At the GGA-PBEsol level, a (001)-oriented surface of Ag3Sn4 (space group C2/m, no. 12) (16.6 Å slab) (remark: doubtful) shows an average DOS within approximately ±0.2 eV of the Fermi level of 0.397 states/eV per atom. At the r²SCAN level, a (11-20)-oriented surface of TiVC (space group R3m, no. 160) (6.0 Å slab) shows an average DOS within approximately ±0.2 eV of the Fermi level of 0.700 states/eV per atom. At the HSE06 level, the (110) surface of Au5AgZn4 (space group P4/mmm) (4.3 Å film) shows an average DOS within approximately ±0.2 eV of the Fermi level of 0.291 states/eV per atom. According to HSE06, a (001)-oriented surface of RhAu8 (space group I4/mmm, no. 139) (8.1 Å slab) has an average DOS within approximately ±0.2 eV of the Fermi level of 0.270 states/eV per atom. According to r2SCAN+D3(BJ), the (110) surface of TiNbPdZn (space group P4mm) (5.9 Å film) has an average DOS within approximately ±0.2 eV of the Fermi level of 0.858 states/eV per atom. At the GGA-PBEsol level, TiPtAu (space group I4mm, no. 107) shows an average DOS within approximately ±0.2 eV of the Fermi level of 0.472 states/eV per atom, an average Fermi velocity of 3.998 10⁵ m/s, a G_Hill of 60.21 GPa, an E_VRH of 164.3 GPa, a C11 of 238.2 GPa and a C12 of 213.0 GPa. At the mBEEF level, BaPdSbO6 (space group P312) shows an average DOS within approximately ±0.2 eV of the Fermi level of 0.821 states/eV per atom. According to HSE06, the (11-20) surface of Fe2Co2Ni (space group R3m) (4.9 Å film) has an average DOS within approximately ±0.2 eV of the Fermi level of 0.181 states/eV per atom, a spin polarisation near the Fermi level of -3.45 % and a highest spin magnetic moment among all atomic sites of 3.370 Bohr magnetons. At the GGA-PBEsol level, a (110)-oriented surface of ScCrO4 (space group I41/amd, no. 141) (7.2 Å slab) shows an average DOS within approximately ±0.2 eV of the Fermi level of 0.520 states/eV per atom, a spin polarisation near the Fermi level of 95.47 % and a highest spin magnetic moment among all atomic sites of 1.324 Bohr magnetons. At the HISS level, Zr2Ni3Sn2 (space group R3m, no. 160) shows an average DOS within approximately ±0.2 eV of the Fermi level of 0.235 states/eV per atom. At the r²SCAN level, the (010) surface of TiSi (space group Cmmm) (8.3 Å film) shows an average DOS within approximately ±0.2 eV of the Fermi level of 0.748 states/eV per atom. At the GGA-PBEsol level, CaMgAu2 (space group R-3m, no. 166) shows an average DOS within approximately ±0.2 eV of the Fermi level of 0.458 states/eV per atom, an average Fermi velocity of 7.553 10⁵ m/s, a G_Hill of 23.12 GPa, an E_VRH of 59.36 GPa, a C11 of 115.6 GPa and a C12 of 55.10 GPa. At the AM05 level, a (100)-oriented surface of Fe3Pt4Ni2 (space group C2/m, no. 12) (15.7 Å slab) shows an average DOS within approximately ±0.2 eV of the Fermi level of 1.020 states/eV per atom, a spin polarisation near the Fermi level of -51.19 % and a highest spin magnetic moment among all atomic sites of 3.167 Bohr magnetons. In experiments on SrMnSb2 (orthorhombic Pnma), the ordered moment is 4 μB (single crystal, for Mn, 80 K, single-crystal neutron diffraction). According to BLYP, SrMnSb2 (space group P4/nmm) (remark: not the ground state) has an average DOS within approximately ±0.2 eV of the Fermi level of 0.690 states/eV per atom, a spin polarisation near the Fermi level of -5.95 % and a highest spin magnetic moment among all atomic sites of 3.522 Bohr magnetons. According to HSE06, the (110) surface of Heusler TiPd2Al (space group Fm-3m) (6.6 Å film) (remark: doubtful) has an average DOS within approximately ±0.2 eV of the Fermi level of 0.342 states/eV per atom. According to r²SCAN, a (11-20)-oriented surface of RuRh2Co (space group R-3m, no. 166) (5.3 Å slab) has an average DOS within approximately ±0.2 eV of the Fermi level of 1.302 states/eV per atom, a spin polarisation near the Fermi level of -8.45 % and a highest spin magnetic moment among all atomic sites of 2.203 Bohr magnetons. At the r²SCAN level, the (100) surface of YRh2B2C (space group I4/mmm) (5.6 Å film) shows an average DOS within approximately ±0.2 eV of the Fermi level of 0.352 states/eV per atom. At the vdW-DF2 level, a (10-10)-oriented surface of Sc3Ru3Ge2Si (space group P-62m, no. 189) (12.0 Å slab) shows an average DOS within approximately ±0.2 eV of the Fermi level of 0.534 states/eV per atom. At the HISS level, CaSc4Zn5 (space group P4/mmm, no. 123) shows an average DOS within approximately ±0.2 eV of the Fermi level of 0.458 states/eV per atom. According to GGA-PBEsol, a (100) film of MoRu2Ni (~8 Å thick ({11-20} of the parent hexagonal lattice), outermost Ni replaced by Cu) has an average DOS within approximately ±0.2 eV of the Fermi level of 1.112 states/eV per atom. At the r²SCAN level, Zr6GeSb2 (space group P-62m, no. 189) shows an average DOS within approximately ±0.2 eV of the Fermi level of 0.366 states/eV per atom. According to HISS, a (10-10)-oriented surface of Mn2Fe3Al4 (space group P-3m1, no. 164) (3.5 Å slab) has an average DOS within approximately ±0.2 eV of the Fermi level of 0.251 states/eV per atom, a spin polarisation near the Fermi level of -14.66 % and a highest spin magnetic moment among all atomic sites of 4.149 Bohr magnetons. At the HSE06 level, a (001)-oriented surface of Pt8PdCu2 (space group C2/m, no. 12) (11.8 Å slab) shows an average DOS within approximately ±0.2 eV of the Fermi level of 0.676 states/eV per atom. According to r²SCAN, a (11-20)-oriented surface of LaYBiTe (space group R3m, no. 160) (6.7 Å slab) has an average DOS within approximately ±0.2 eV of the Fermi level of 0.460 states/eV per atom.